Calculated properties

chalcopyrite copper indium diselenide (space group I-42d) by GGA-PBEsol => V/N 24.1 A^3/atom [experiment: volume 24.29 Å³/atom (diffraction)]